Computed values

F6TiTl2 [P-3m1]
functional: PBEsol+U
volume: 15.9 Å3/atom

GeSb2Se2Te2 [R-3m]
functional: DFT (PBEsol)
volume: 26.3 Å3/atom

In6SSe5 [Cm]
functional: rev-vdW-DF2
volume: 29.3 Å3/atom

rock-salt tin monophosphide [Fm-3m]
functional: DFT (PBE)
volume: 21.9 Å3/atom

InGaS2 [R3m]
functional: PET-OMAD-S+D3(BJ) (machine-learned potential)
volume: 22.2 Å3/atom

B3Nb2V [I4/mmm]
functional: PET-OMat-S (machine-learned potential)
volume: 11.6 Å3/atom

Cu3Au-type Pt3V
functional: PET-OMat-S (machine-learned potential)
volume: 15.0 Å3/atom
measured: volume 14.49 Å³/atom (diffraction)

monoclinic copper germanium sulphide
functional: DFT (PBEsol)
volume: 18.1 Å3/atom

ordered Al0.75In0.25Sb [Pm-3m]
functional: PET-OMat-S (machine-learned potential)
volume: 25.2 Å3/atom

CdHg3Se4 [P-43m]
functional: DFT (PBE)
volume: 30.6 Å3/atom

BaLi4N2 [I41/amd]
functional: PET-OMAD-S (machine-learned potential)
volume: 14.6 Å3/atom

CCrN2Nb2 [Immm]
functional: DFT (PBEsol)
volume: 10.1 Å3/atom